DFT results

SevenNet-l3i5 (machine-learned potential) run on CaCu5-type LaNi5 (space group P6/mmm) finished: average volume per atom = 14 Å3/atom; vs measured: volume = 14.42 Å³/atom (diffraction)
DFT (PBE) run on C₇Si (space group No. 156) finished: c33 = 972.4 GPa, c44 = 285.3 GPa, Poisson's ratio (Voigt–Reuss–Hill average) = 0.124, empirical Vickers hardness estimate = 50.43 GPa, longitudinal wave velocity of the polycrystalline aggregate = 15.16 km s⁻¹, transverse acoustic velocity vT in polycrystalline form = 9.930 km s⁻¹